Simulation summary

Q: What does SevenNet-0 (machine-learned potential) give for KAlZr2O6 (Amm2)?
A: The V/N is 19.0 Å³ per atom.

Task: estimate the PBEsol result for Cu2InGaSe4 (I-4).
Answer: V/N 22.8 Å³ per atom

Q: What does PBEsol give for Ge4SSe3 (P4/mmm)?
A: The V/N is 20.9 Å³ per atom.

Q: What does optB88-vdW give for Na6ZnSb2 (C2/m)?
A: The V/N is 28.2 Å³ per atom.

Task: estimate the CHGNet 0.3.0 (machine-learned potential) result for Sr2GaVO6 (Fm-3m).
Answer: V/N 11.8 Å³ per atom

Q: What does MACE-MPA-0 (machine-learned potential) give for Ba3Ti2SnO9 (Pmm2) (+1.5% uniaxial strain along [010])?
A: The V/N is 13.9 Å³ per atom.

Task: estimate the PET-OMAD-S (machine-learned potential) result for WSnO4 (Pnna) (+1% isotropic strain within the (100) plane).
Answer: V/N 13.8 Å³ per atom
As measured, unstrained WSnO4 (Pnna) has a volume of 13.65 Å³/atom (diffraction).

Task: estimate the rigid-ion Morse (force field) result for BaSrTi2O6 (I4mm) (-2% uniaxial strain parallel to [100]) (remark: doubtful).
Answer: V/N 12.3 Å³ per atom

Q: What does CHGNet 0.3.0 (machine-learned potential) give for La2FeTiO6 (P4/mmm)?
A: The V/N is 12.4 Å³ per atom.

Q: What does SevenNet-l3i5 (machine-learned potential) give for V2CoNiSi8 (R3m)?
A: The V/N is 13.8 Å³ per atom.

Task: estimate the PBE+D3(BJ) result for Te (P4/mmm).
Answer: V/N 31.3 Å³ per atom
In experiments on Te (P3121), the volume is 33.94 Å³/atom (diffraction).

Q: What does MACE-MPA-0 (machine-learned potential) give for BaAl2ZrO6 (P4/mmm)?
A: The V/N is 10.9 Å³ per atom.

Task: estimate the PBE result for SiC (P63/mmc).
Answer: V/N 8.5 Å³ per atom
In the lab, SiC (R3m) shows a volume of 10.36 Å³/atom (diffraction).

Task: estimate the MACE-MPA-0 (machine-learned potential) result for Pb3Se2Te (C2/m) (C2/m order).
Answer: V/N 32.0 Å³ per atom

Q: What does PBEsol give for BaFe2Te3 (Cmcm) (remark: doubtful)?
A: The V/N is 28.2 Å³ per atom.

Task: estimate the PET-MAD-S 1.6 (machine-learned potential) result for novgorodovaite (CaCH2O3Cl) (+2% isotropic strain within the (001) plane).
Answer: V/N 12.2 Å³ per atom
In experiments on unstrained CaCH2O3Cl (C2/m), the volume is 11.88 Å³/atom (diffraction).

Task: estimate the PET-MAD-S 1.6 (machine-learned potential) result for ordered Hf0.375Ti0.625Si (Pm).
Answer: V/N 15.7 Å³ per atom

Task: estimate the SevenNet-0 (machine-learned potential) result for IrNi2Au (Pmmm) (at a pressure of 4.5 GPa).
Answer: V/N 13.2 Å³ per atom

Q: What does r²SCAN give for ordered PdSi0.25Ge0.75 (Pm)?
A: The V/N is 15.8 Å³ per atom.

Task: estimate the MACE-MPA-0 (machine-learned potential) result for FeCo2Ni3 (P4mm).
Answer: V/N 11.1 Å³ per atom

Q: What does rigid-ion Morse (force field) give for MgZnSi2O6 (R3) (-2.4% uniaxial strain parallel to [11-20])?
A: The V/N is 9.1 Å³ per atom.

Q: What does PET-OMat-S+D3(BJ) (machine-learned potential) give for AlB3N4 (Imm2) (at 1.5 GPa)?
A: The V/N is 10.0 Å³ per atom.

Task: estimate the PBE result for ordered Sn0.4Ge0.6Te (Cm) (+1.6% isotropic strain within the (001) plane).
Answer: V/N 30.1 Å³ per atom

Q: What does PBE give for 2H delafossite AgCoO2?
A: The V/N is 11.2 Å³ per atom.

Q: What does MEAM (force field) give for CoPd (Fd-3m)?
A: The V/N is 13.1 Å³ per atom.

Q: What does WC give for zincblende MgO?
A: The V/N is 12.2 Å³ per atom.
As measured, MgO (Fm-3m) has a volume of 9.35 Å³/atom (300 K, diffraction).

Task: estimate the PBEsol result for Sb2Ga2PAs3 (R3m).
Answer: V/N 26.3 Å³ per atom

Q: What does LDA give for rock-salt CdTe (Fm-3m) (remark: doubtful)?
A: The V/N is 26.3 Å³ per atom.
Experiment gives CdTe (F-43m) a volume of 34.01 Å³/atom (diffraction).

Q: What does PBEsol give for K2ZnF2Cl2 (I4/mmm)?
A: The V/N is 22.5 Å³ per atom.

Q: What does rev-vdW-DF2 give for B2NSb (C2/m) (remark: doubtful: the cells may differ in a second way, such as a distortion that only some of them made, so their differences needn't come from the stated change)?
A: The V/N is 12.9 Å³ per atom.

Task: estimate the r²SCAN result for MoW3 (Ama2).
Answer: V/N 16.1 Å³ per atom

Q: What does PBE give for Mo4Cr4CN7 (P3m1) (+1.6% isotropic strain within the (0001) plane) (remark: doubtful)?
A: The V/N is 9.4 Å³ per atom.